{"formula": "4H-germanium carbide", "sg": "P63mc", "xc": "PBEsol on HSE06 bands+SOC", "300 K electron mobility averaged over x, y and z [cm²/Vs]": 461.7, "basal-plane component of the electron mobility tensor at 300 K [cm²/Vs]": 511.0, "μ_e along c at 300 K [cm²/Vs]": 363.2, "orientation-averaged mobility of holes at 300 K [cm²/Vs]": 270.0, "hole mobility perpendicular to the c axis at 300 K [cm²/Vs]": 286.6, "hole mobility along the c axis at 300 K [cm²/Vs]": 236.8}
{"formula": "HfZrN2O", "sg": "I4mm", "case": "+1.5% uniaxial strain along [110]", "xc": "PBEsol on HSE06 bands+SOC", "300 K electron mobility averaged over x, y and z [cm²/Vs]": 183.1, "longitudinal electron mobility (parallel to stress, 300 K) [cm²/Vs]": 269.3, "mean electron mobility transverse to the applied stress at 300 K [cm²/Vs]": 140.1, "orientation-averaged mobility of holes at 300 K [cm²/Vs]": 82.09, "hole mobility along the stress direction at 300 K [cm²/Vs]": 78.14, "mean transverse hole mobility μ_h (⊥ loading axis, T = 300 K) [cm²/Vs]": 84.07}
{"formula": "Zn2STe", "sg": "P3m1", "case": "+1.5% uniaxial strain parallel to [0001]", "xc": "PBEsol on HSE06 bands+SOC", "300 K electron mobility averaged over x, y and z [cm²/Vs]": 394.2, "longitudinal electron mobility (parallel to stress, 300 K) [cm²/Vs]": 469.6, "mean electron mobility transverse to the applied stress at 300 K [cm²/Vs]": 356.4, "orientation-averaged mobility of holes at 300 K [cm²/Vs]": 126.5, "hole mobility along the stress direction at 300 K [cm²/Vs]": 22.81, "mean transverse hole mobility μ_h (⊥ loading axis, T = 300 K) [cm²/Vs]": 178.3}
{"formula": "CdInPSe", "sg": "R3m", "case": "-4.5% uniaxial strain along [0001]", "xc": "PBEsol on HSE06 bands+SOC", "300 K electron mobility averaged over x, y and z [cm²/Vs]": 1847, "longitudinal electron mobility (parallel to stress, 300 K) [cm²/Vs]": 1519, "mean electron mobility transverse to the applied stress at 300 K [cm²/Vs]": 2010, "orientation-averaged mobility of holes at 300 K [cm²/Vs]": 145.7, "hole mobility along the stress direction at 300 K [cm²/Vs]": 314.3, "mean transverse hole mobility μ_h (⊥ loading axis, T = 300 K) [cm²/Vs]": 61.42}
{"formula": "Zn2SeTe", "sg": "P-4m2", "xc": "PBEsol on HSE06 bands+SOC", "remark": "doubtful", "300 K electron mobility averaged over x, y and z [cm²/Vs]": 793.6, "basal-plane component of the electron mobility tensor at 300 K [cm²/Vs]": 769.6, "μ_e along c at 300 K [cm²/Vs]": 841.5, "longitudinal electron mobility (parallel to stress, 300 K) [cm²/Vs]": 841.5, "mean electron mobility transverse to the applied stress at 300 K [cm²/Vs]": 769.6, "orientation-averaged mobility of holes at 300 K [cm²/Vs]": 137.1}
{"formula": "NbRhGe", "sg": "F-43m", "xc": "PBEsol on HSE06 bands+SOC", "300 K electron mobility averaged over x, y and z [cm²/Vs]": 930.6, "longitudinal electron mobility (parallel to stress, 300 K) [cm²/Vs]": 930.6, "mean electron mobility transverse to the applied stress at 300 K [cm²/Vs]": 930.6, "orientation-averaged mobility of holes at 300 K [cm²/Vs]": 260.3, "hole mobility along the stress direction at 300 K [cm²/Vs]": 260.3, "mean transverse hole mobility μ_h (⊥ loading axis, T = 300 K) [cm²/Vs]": 260.3}
{"formula": "zinc-blende beryllium sulfide", "sg": "F-43m", "xc": "PBEsol on HSE06 bands+SOC", "remark": "doubtful", "300 K electron mobility averaged over x, y and z [cm²/Vs]": 561.8}
{"formula": "h-boron nitride", "measured": "electron mobility 50 cm²/(V s) (hexagonal), hole mobility 20 cm²/(V s) (hexagonal (h-BN))", "xc": "PBEsol on HSE06 bands+SOC", "300 K electron mobility averaged over x, y and z [cm²/Vs]": 51.82, "basal-plane component of the electron mobility tensor at 300 K [cm²/Vs]": 73.85, "μ_e along c at 300 K [cm²/Vs]": 7.762, "orientation-averaged mobility of holes at 300 K [cm²/Vs]": 85.43, "hole mobility perpendicular to the c axis at 300 K [cm²/Vs]": 116.3, "hole mobility along the c axis at 300 K [cm²/Vs]": 23.58}
{"formula": "wurtzite zinc oxide", "sg": "P63mc", "case": "under +1.8% shear between [1-100] and [11-20]", "measured": "unstrained ZnO (zincite, P63mc): electron mobility 200 cm²/(V s) (lattice mobility)", "xc": "PBEsol on HSE06 bands+SOC", "300 K electron mobility averaged over x, y and z [cm²/Vs]": 340.3}
{"formula": "Sr2SSe", "sg": "R-3m", "xc": "PBEsol on HSE06 bands+SOC", "300 K electron mobility averaged over x, y and z [cm²/Vs]": 50.40, "basal-plane component of the electron mobility tensor at 300 K [cm²/Vs]": 50.49, "μ_e along c at 300 K [cm²/Vs]": 50.23}
{"formula": "Si3Ge2Sn", "sg": "I-4m2", "case": "+1.2% uniaxial strain parallel to [001]", "xc": "PBEsol on HSE06 bands+SOC", "remark": "doubtful", "300 K electron mobility averaged over x, y and z [cm²/Vs]": 501.1, "longitudinal electron mobility (parallel to stress, 300 K) [cm²/Vs]": 129.6, "mean electron mobility transverse to the applied stress at 300 K [cm²/Vs]": 686.9}
{"formula": "SrCaSSe", "sg": "R3m", "xc": "PBEsol on HSE06 bands+SOC", "300 K electron mobility averaged over x, y and z [cm²/Vs]": 58.34, "basal-plane component of the electron mobility tensor at 300 K [cm²/Vs]": 58.38, "μ_e along c at 300 K [cm²/Vs]": 58.27}
{"formula": "Li4SSe", "sg": "R-3m", "xc": "PBEsol on HSE06 bands+SOC", "300 K electron mobility averaged over x, y and z [cm²/Vs]": 122.6, "basal-plane component of the electron mobility tensor at 300 K [cm²/Vs]": 122.5, "μ_e along c at 300 K [cm²/Vs]": 122.8, "orientation-averaged mobility of holes at 300 K [cm²/Vs]": 29.33, "hole mobility perpendicular to the c axis at 300 K [cm²/Vs]": 40.09, "hole mobility along the c axis at 300 K [cm²/Vs]": 7.821}
{"formula": "MgZnS2", "sg": "I-42d", "xc": "PBEsol on HSE06 bands+SOC", "300 K electron mobility averaged over x, y and z [cm²/Vs]": 286.6, "basal-plane component of the electron mobility tensor at 300 K [cm²/Vs]": 288.0, "μ_e along c at 300 K [cm²/Vs]": 283.9, "orientation-averaged mobility of holes at 300 K [cm²/Vs]": 19.13, "hole mobility perpendicular to the c axis at 300 K [cm²/Vs]": 18.76, "hole mobility along the c axis at 300 K [cm²/Vs]": 19.86}
{"formula": "GaAlN2", "sg": "R3m", "measured": "Al0.5Ga0.5N (alloy, P63mc): electron mobility 33.6 cm²/(V s) (film, doped, 1.4e+18 carriers per cm³, 295 K, Hall mobility, van der Pauw Hall effect), electron mobility 74 cm²/(V s) (film, 4.4e+18 carriers per cm³, n-type, Si-In co-doped); Al0.5Ga0.5N (alloy, wurtzite, P63mc): hole mobility 2.7 cm²/(V s) (film, 2.2e+17 carriers per cm³, p-type, Mg-doped, on AlN/sapphire template)", "xc": "PBEsol on HSE06 bands+SOC", "300 K electron mobility averaged over x, y and z [cm²/Vs]": 1430, "basal-plane component of the electron mobility tensor at 300 K [cm²/Vs]": 1423, "μ_e along c at 300 K [cm²/Vs]": 1444, "orientation-averaged mobility of holes at 300 K [cm²/Vs]": 65.32, "hole mobility perpendicular to the c axis at 300 K [cm²/Vs]": 89.66, "hole mobility along the c axis at 300 K [cm²/Vs]": 16.65}
{"formula": "GaAl2N3", "sg": "Imm2", "case": "+1.5% uniaxial strain along [001]", "xc": "PBEsol on HSE06 bands+SOC", "300 K electron mobility averaged over x, y and z [cm²/Vs]": 550.2, "longitudinal electron mobility (parallel to stress, 300 K) [cm²/Vs]": 636.6, "mean electron mobility transverse to the applied stress at 300 K [cm²/Vs]": 507.0, "orientation-averaged mobility of holes at 300 K [cm²/Vs]": 47.37, "hole mobility along the stress direction at 300 K [cm²/Vs]": 28.08, "mean transverse hole mobility μ_h (⊥ loading axis, T = 300 K) [cm²/Vs]": 57.02}
{"formula": "magnesium germanium arsenide (MgGeAs2)", "sg": "I-42d", "xc": "PBEsol on HSE06 bands+SOC", "300 K electron mobility averaged over x, y and z [cm²/Vs]": 3218, "basal-plane component of the electron mobility tensor at 300 K [cm²/Vs]": 3147, "μ_e along c at 300 K [cm²/Vs]": 3359, "orientation-averaged mobility of holes at 300 K [cm²/Vs]": 473.9, "hole mobility perpendicular to the c axis at 300 K [cm²/Vs]": 346.8, "hole mobility along the c axis at 300 K [cm²/Vs]": 728.3}
{"formula": "B3NP2", "sg": "Imm2", "case": "+3% uniaxial strain parallel to [010]", "xc": "PBEsol on HSE06 bands+SOC", "300 K electron mobility averaged over x, y and z [cm²/Vs]": 262.0, "longitudinal electron mobility (parallel to stress, 300 K) [cm²/Vs]": 594.9, "mean electron mobility transverse to the applied stress at 300 K [cm²/Vs]": 95.57, "orientation-averaged mobility of holes at 300 K [cm²/Vs]": 669.0, "hole mobility along the stress direction at 300 K [cm²/Vs]": 258.1, "mean transverse hole mobility μ_h (⊥ loading axis, T = 300 K) [cm²/Vs]": 874.5}
{"formula": "hafnium(IV) nitride (Hf3N4)", "sg": "C2/m", "xc": "PBEsol on HSE06 bands+SOC", "300 K electron mobility averaged over x, y and z [cm²/Vs]": 101.9, "orientation-averaged mobility of holes at 300 K [cm²/Vs]": 72.73}
{"formula": "InAl2P3", "sg": "I-4m2", "case": "-1% (001) biaxial strain", "xc": "PBEsol on HSE06 bands+SOC", "300 K electron mobility averaged over x, y and z [cm²/Vs]": 416.0, "mean mobility of electrons parallel to the strained plane at T = 300 K [cm²/Vs]": 353.1, "mobility of electrons along the normal to the strained plane at T = 300 K [cm²/Vs]": 541.6, "orientation-averaged mobility of holes at 300 K [cm²/Vs]": 189.0, "average μ_h in the strain plane at 300 K [cm²/Vs]": 194.8, "out-of-plane hole mobility at 300 K (normal to the strain plane) [cm²/Vs]": 177.4}
{"formula": "selenium disulfide (SeS2)", "sg": "C2", "case": "+0.5% uniaxial strain parallel to [010]", "xc": "PBEsol on HSE06 bands+SOC", "300 K electron mobility averaged over x, y and z [cm²/Vs]": 25.19, "longitudinal electron mobility (parallel to stress, 300 K) [cm²/Vs]": 25.19, "mean electron mobility transverse to the applied stress at 300 K [cm²/Vs]": 25.18, "orientation-averaged mobility of holes at 300 K [cm²/Vs]": 47.73, "hole mobility along the stress direction at 300 K [cm²/Vs]": 35.43, "mean transverse hole mobility μ_h (⊥ loading axis, T = 300 K) [cm²/Vs]": 53.89}
{"formula": "Ga3P2As", "sg": "P3m1", "case": "+1.5% biaxial strain in the (0001) plane", "xc": "PBEsol on HSE06 bands+SOC", "300 K electron mobility averaged over x, y and z [cm²/Vs]": 816.7, "mean mobility of electrons parallel to the strained plane at T = 300 K [cm²/Vs]": 1168, "mobility of electrons along the normal to the strained plane at T = 300 K [cm²/Vs]": 113.5, "orientation-averaged mobility of holes at 300 K [cm²/Vs]": 287.7, "average μ_h in the strain plane at 300 K [cm²/Vs]": 304.8, "out-of-plane hole mobility at 300 K (normal to the strain plane) [cm²/Vs]": 253.3}
{"formula": "AgAlSe2", "sg": "P-4m2", "xc": "PBEsol on HSE06 bands+SOC", "300 K electron mobility averaged over x, y and z [cm²/Vs]": 618.8, "basal-plane component of the electron mobility tensor at 300 K [cm²/Vs]": 619.1, "μ_e along c at 300 K [cm²/Vs]": 618.3, "mean mobility of electrons parallel to the strained plane at T = 300 K [cm²/Vs]": 619.1, "mobility of electrons along the normal to the strained plane at T = 300 K [cm²/Vs]": 618.3, "orientation-averaged mobility of holes at 300 K [cm²/Vs]": 42.17}
{"formula": "AuAlS2", "sg": "R-3m", "xc": "PBEsol on HSE06 bands+SOC", "300 K electron mobility averaged over x, y and z [cm²/Vs]": 486.6, "basal-plane component of the electron mobility tensor at 300 K [cm²/Vs]": 512.6, "μ_e along c at 300 K [cm²/Vs]": 434.6, "orientation-averaged mobility of holes at 300 K [cm²/Vs]": 48.68, "hole mobility perpendicular to the c axis at 300 K [cm²/Vs]": 47.22, "hole mobility along the c axis at 300 K [cm²/Vs]": 51.59}
{"formula": "MgCdZnO3", "sg": "P3m1", "case": "+1.5% uniaxial strain parallel to [1-100]", "xc": "PBEsol on HSE06 bands+SOC", "300 K electron mobility averaged over x, y and z [cm²/Vs]": 206.4, "longitudinal electron mobility (parallel to stress, 300 K) [cm²/Vs]": 187.8, "mean electron mobility transverse to the applied stress at 300 K [cm²/Vs]": 215.8}
{"formula": "WMoS4", "sg": "P-6m2", "case": "+1.5% (0001) biaxial strain", "xc": "PBEsol on HSE06 bands+SOC", "300 K electron mobility averaged over x, y and z [cm²/Vs]": 257.9, "mean mobility of electrons parallel to the strained plane at T = 300 K [cm²/Vs]": 386.9, "mobility of electrons along the normal to the strained plane at T = 300 K [cm²/Vs]": 0.050, "orientation-averaged mobility of holes at 300 K [cm²/Vs]": 781.8, "average μ_h in the strain plane at 300 K [cm²/Vs]": 947.9, "out-of-plane hole mobility at 300 K (normal to the strain plane) [cm²/Vs]": 449.6}
{"formula": "InAl2NP2", "sg": "Imm2", "case": "-1.5% (001) biaxial strain", "xc": "PBEsol on HSE06 bands+SOC", "300 K electron mobility averaged over x, y and z [cm²/Vs]": 958.0, "mean mobility of electrons parallel to the strained plane at T = 300 K [cm²/Vs]": 852.8, "mobility of electrons along the normal to the strained plane at T = 300 K [cm²/Vs]": 1168, "orientation-averaged mobility of holes at 300 K [cm²/Vs]": 86.96, "average μ_h in the strain plane at 300 K [cm²/Vs]": 103.8, "out-of-plane hole mobility at 300 K (normal to the strain plane) [cm²/Vs]": 53.35}
{"formula": "InGa3N4", "sg": "P-43m", "case": "+2% uniaxial strain parallel to [110]", "xc": "PBEsol on HSE06 bands+SOC", "300 K electron mobility averaged over x, y and z [cm²/Vs]": 2310, "longitudinal electron mobility (parallel to stress, 300 K) [cm²/Vs]": 2398, "mean electron mobility transverse to the applied stress at 300 K [cm²/Vs]": 2266, "orientation-averaged mobility of holes at 300 K [cm²/Vs]": 73.66, "hole mobility along the stress direction at 300 K [cm²/Vs]": 53.20, "mean transverse hole mobility μ_h (⊥ loading axis, T = 300 K) [cm²/Vs]": 83.88}
{"formula": "CaAg2S2", "sg": "P-3m1", "xc": "PBEsol on HSE06 bands+SOC", "300 K electron mobility averaged over x, y and z [cm²/Vs]": 205.9, "basal-plane component of the electron mobility tensor at 300 K [cm²/Vs]": 193.1, "μ_e along c at 300 K [cm²/Vs]": 231.4, "orientation-averaged mobility of holes at 300 K [cm²/Vs]": 17.23, "hole mobility perpendicular to the c axis at 300 K [cm²/Vs]": 13.53, "hole mobility along the c axis at 300 K [cm²/Vs]": 24.65}
{"formula": "silicon carbide (SiC)", "sg": "P-6m2", "case": "under an applied pressure of 2 GPa", "measured": "SiC (4H, P63mc) at ambient pressure: electron mobility 1000 cm²/(V s) (in the basal plane), electron mobility 0.1 m²/(V s), or 1000 cm²/(V s) (along c), hole mobility 115 cm²/(V s) (298 K), hole mobility 120 cm²/(V s) (in the basal plane, 298 K), hole mobility 120 cm²/(V s) (along c, 298 K); SiC (phase not stated) at ambient pressure: electron mobility 950 cm²/(V s)", "xc": "PBEsol on HSE06 bands+SOC", "300 K electron mobility averaged over x, y and z [cm²/Vs]": 269.2, "basal-plane component of the electron mobility tensor at 300 K [cm²/Vs]": 347.6, "μ_e along c at 300 K [cm²/Vs]": 112.5, "orientation-averaged mobility of holes at 300 K [cm²/Vs]": 83.01, "hole mobility perpendicular to the c axis at 300 K [cm²/Vs]": 98.84, "hole mobility along the c axis at 300 K [cm²/Vs]": 51.36}
{"formula": "Al3PAs2", "sg": "I-4m2", "case": "-1% (001) biaxial strain", "xc": "PBEsol on HSE06 bands+SOC", "300 K electron mobility averaged over x, y and z [cm²/Vs]": 574.8, "mean mobility of electrons parallel to the strained plane at T = 300 K [cm²/Vs]": 508.3, "mobility of electrons along the normal to the strained plane at T = 300 K [cm²/Vs]": 707.9, "orientation-averaged mobility of holes at 300 K [cm²/Vs]": 265.9, "average μ_h in the strain plane at 300 K [cm²/Vs]": 296.7, "out-of-plane hole mobility at 300 K (normal to the strain plane) [cm²/Vs]": 204.3}
{"formula": "InBN2", "sg": "P-4m2", "case": "under an applied pressure of 1.5 GPa", "xc": "PBEsol on HSE06 bands+SOC", "300 K electron mobility averaged over x, y and z [cm²/Vs]": 699.0, "basal-plane component of the electron mobility tensor at 300 K [cm²/Vs]": 714.6, "μ_e along c at 300 K [cm²/Vs]": 667.8, "orientation-averaged mobility of holes at 300 K [cm²/Vs]": 84.15, "hole mobility perpendicular to the c axis at 300 K [cm²/Vs]": 86.25, "hole mobility along the c axis at 300 K [cm²/Vs]": 79.95}